{"formula": "Mn", "sg": "Fm-3m", "xc": "PET-OMAD-S (machine-learned potential)", "shear modulus (Hill average) [GPa]": 79.55, "Young's modulus (Hill average) [GPa]": 217.8, "elastic constant C11 [GPa]": 319.1, "elastic constant C12 [GPa]": 256.5, "elastic constant C44 [GPa]": 145.7, "lab value": "Mn (α, I-43m): shear modulus = 79.5 GPa, Young's modulus = 198 GPa"}
{"formula": "Al₂GaInO₆", "sg": "R3, rhombohedral", "xc": "PBE", "shear modulus (Hill average) [GPa]": 93.70, "Young's modulus (Hill average) [GPa]": 242.3, "elastic constant C11 [GPa]": 357.7, "elastic constant C12 [GPa]": 156.1, "elastic constant C13 [GPa]": 104.7}
{"formula": "Ni₃PdGe₂Si₂", "sg": "Pm, monoclinic", "xc": "PET-OMat-S (machine-learned potential)", "shear modulus (Hill average) [GPa]": 54.84, "Young's modulus (Hill average) [GPa]": 145.7}
{"formula": "MgCdSe2", "sg": "R-3m", "case": "on the lattice of MgZnSe2", "xc": "vdW-DF-cx", "shear modulus (Hill average) [GPa]": 50.05, "Young's modulus (Hill average) [GPa]": 128.6, "elastic constant C11 [GPa]": 160.3, "elastic constant C12 [GPa]": 59.92, "elastic constant C13 [GPa]": 76.03}
{"formula": "In2AlP3", "sg": "P3m1", "xc": "PBE", "shear modulus (Hill average) [GPa]": 35.37, "Young's modulus (Hill average) [GPa]": 90.09, "elastic constant C11 [GPa]": 119.7, "elastic constant C12 [GPa]": 42.64, "elastic constant C13 [GPa]": 35.26}
{"formula": "zinc-blende gallium(III) phosphide", "xc": "r2SCAN+D3(BJ)", "shear modulus (Hill average) [GPa]": 59.22, "Young's modulus (Hill average) [GPa]": 145.9, "elastic constant C11 [GPa]": 145.5, "elastic constant C12 [GPa]": 63.54, "elastic constant C44 [GPa]": 75.81, "lab value": "shear modulus = 56.5 GPa, Young's modulus = 140 GPa, C11 = 141.2 GPa (zincblende, single crystal, 300 K, n-type, 1-8e16 cm-3), C12 = 62 GPa, C44 = 70.5 GPa (cubic, single crystal)"}
{"formula": "TiHf₄N₅", "sg": "I4/mmm, tetragonal", "xc": "PET-MAD-S 1.6 (machine-learned potential)", "shear modulus (Hill average) [GPa]": 131.6, "Young's modulus (Hill average) [GPa]": 331.5, "elastic constant C11 [GPa]": 402.6, "elastic constant C12 [GPa]": 206.4, "elastic constant C13 [GPa]": 96.71, "elastic constant C33 [GPa]": 469.2}
{"formula": "Al₃Ga₄Sb₃As₄", "sg": "R3m, rhombohedral", "xc": "PET-MAD-S 1.6 (machine-learned potential)", "shear modulus (Hill average) [GPa]": 34.25, "Young's modulus (Hill average) [GPa]": 85.96, "elastic constant C11 [GPa]": 108.4, "elastic constant C12 [GPa]": 35.15, "elastic constant C13 [GPa]": 29.35, "elastic constant C33 [GPa]": 122.1}
{"formula": "Cd2Bi2Te5", "sg": "P-3m1", "xc": "LDA", "shear modulus (Hill average) [GPa]": 11.01, "Young's modulus (Hill average) [GPa]": 29.48, "elastic constant C11 [GPa]": 50.63, "elastic constant C12 [GPa]": 22.07, "elastic constant C13 [GPa]": 21.22, "elastic constant C33 [GPa]": 44.12}
{"formula": "t-zirconium dioxide", "xc": "SevenNet-0 (machine-learned potential)", "shear modulus (Hill average) [GPa]": 39.08, "Young's modulus (Hill average) [GPa]": 108.0, "elastic constant C11 [GPa]": 318.3, "elastic constant C12 [GPa]": 202.5, "elastic constant C13 [GPa]": 51.51, "elastic constant C33 [GPa]": 209.3, "lab value": "Young's modulus = 205 GPa (298 K, partially stabilised with 3 mol% Y2O3); ZrO2 (baddeleyite, P21/c): shear modulus = 97 GPa"}
{"formula": "Na₂ZnSiO₄ (sodium zinc orthosilicate)", "sg": "C222₁, orthorhombic", "xc": "MACE-MPA-0+D3(BJ) (machine-learned potential)", "shear modulus (Hill average) [GPa]": 20.37, "Young's modulus (Hill average) [GPa]": 55.87}
{"formula": "Ti₃TaO₈", "sg": "C222, orthorhombic", "xc": "SevenNet-0 (machine-learned potential)", "shear modulus (Hill average) [GPa]": 39.80, "Young's modulus (Hill average) [GPa]": 110.1}
{"formula": "Sn₂Ge₂SeTe₃", "sg": "Cm, monoclinic", "xc": "PET-OMat-S (machine-learned potential)", "shear modulus (Hill average) [GPa]": 16.76, "Young's modulus (Hill average) [GPa]": 42.06}
{"formula": "thortveitite-type yttrium pyrosilicate", "xc": "PBEsol", "shear modulus (Hill average) [GPa]": 59.34, "Young's modulus (Hill average) [GPa]": 156.6, "Poisson's ratio (Hill average)": 0.320, "longitudinal speed of sound in a polycrystal [km/s]": 7.447, "transverse speed of sound in a polycrystal [km/s]": 3.836, "lab value": "shear modulus = 65 GPa, Young's modulus = 188 GPa (beta (type C), ceramic, 300 K, nanoindentation), Poisson's ratio = 0.32"}
{"formula": "Eu₃SrO₄", "sg": "Pm3̄m, cubic", "xc": "PBE", "shear modulus (Hill average) [GPa]": 61.66, "Young's modulus (Hill average) [GPa]": 151.3, "elastic constant C11 [GPa]": 187.4, "elastic constant C12 [GPa]": 44.96, "elastic constant C44 [GPa]": 56.02, "largest spin moment on one atom [μB]": 6.597}
{"formula": "zinc-blende indium(III) nitride", "xc": "PBEsol", "shear modulus (Hill average) [GPa]": 52.16, "Young's modulus (Hill average) [GPa]": 138.6, "energy relative to the wurtzite structure [meV/atom]": 10.87, "Poisson's ratio (Hill average)": 0.328, "Vickers hardness (empirical estimate) [GPa]": 7.876, "longitudinal speed of sound in a polycrystal [km/s]": 5.443, "lab value": "InN (P63mc): Vickers hardness = 11.2 GPa"}
{"formula": "GaInO₃", "sg": "R3c, rhombohedral", "case": "at the lattice parameters of BiGaO₃", "xc": "LDA", "shear modulus (Hill average) [GPa]": 57.02, "Young's modulus (Hill average) [GPa]": 147.8, "elastic constant C11 [GPa]": 236.9, "elastic constant C12 [GPa]": 106.2, "elastic constant C13 [GPa]": 57.41}
{"formula": "PbSi₇C₈", "sg": "P3m1, trigonal", "xc": "SevenNet-0 (machine-learned potential)", "shear modulus (Hill average) [GPa]": 102.0, "Young's modulus (Hill average) [GPa]": 256.5, "elastic constant C11 [GPa]": 322.1, "elastic constant C12 [GPa]": 117.1, "elastic constant C13 [GPa]": 88.61, "elastic constant C33 [GPa]": 350.6}
{"formula": "Zn₄S₂SeTe", "sg": "R3m, rhombohedral", "xc": "PET-OMAD-S (machine-learned potential)", "shear modulus (Hill average) [GPa]": 28.77, "Young's modulus (Hill average) [GPa]": 74.91, "elastic constant C11 [GPa]": 107.4, "elastic constant C12 [GPa]": 43.46, "elastic constant C13 [GPa]": 36.38, "elastic constant C33 [GPa]": 120.9}
{"formula": "TaVGe₂", "sg": "R3̄m, rhombohedral", "xc": "MACE-MPA-0 (machine-learned potential)", "shear modulus (Hill average) [GPa]": 54.29, "Young's modulus (Hill average) [GPa]": 143.6, "elastic constant C11 [GPa]": 220.1, "elastic constant C12 [GPa]": 88.75, "elastic constant C13 [GPa]": 114.7, "elastic constant C33 [GPa]": 151.7}
{"formula": "VGaCs₄Cl₁₂", "sg": "R3̄m, rhombohedral", "xc": "SevenNet-0 (machine-learned potential)", "shear modulus (Hill average) [GPa]": 2.72, "Young's modulus (Hill average) [GPa]": 7.36, "elastic constant C11 [GPa]": 13.53, "elastic constant C12 [GPa]": 7.10, "elastic constant C13 [GPa]": 6.04, "elastic constant C33 [GPa]": 11.05}
{"formula": "Mo₇Fe", "sg": "Im3̄m, cubic", "xc": "EAM (force field)", "shear modulus (Hill average) [GPa]": 116.2, "Young's modulus (Hill average) [GPa]": 298.9, "elastic constant C11 [GPa]": 395.2, "elastic constant C12 [GPa]": 153.1, "elastic constant C44 [GPa]": 113.0, "Poisson's ratio (Hill average)": 0.287}
{"formula": "HgBaS₂", "sg": "R3̄m, rhombohedral", "xc": "SevenNet-l3i5 (machine-learned potential)", "shear modulus (Hill average) [GPa]": 2.96, "Young's modulus (Hill average) [GPa]": 8.54, "elastic constant C11 [GPa]": 24.90, "elastic constant C12 [GPa]": 18.82, "elastic constant C13 [GPa]": 24.34, "elastic constant C33 [GPa]": 54.60}
{"formula": "HfZrPtAl", "sg": "F-43m", "xc": "PET-OMat-S (machine-learned potential)", "shear modulus (Hill average) [GPa]": 5.30, "Young's modulus (Hill average) [GPa]": 15.68, "elastic constant C11 [GPa]": 135.6, "elastic constant C12 [GPa]": 109.5, "elastic constant C44 [GPa]": 2.60, "Poisson's ratio (Hill average)": 0.478}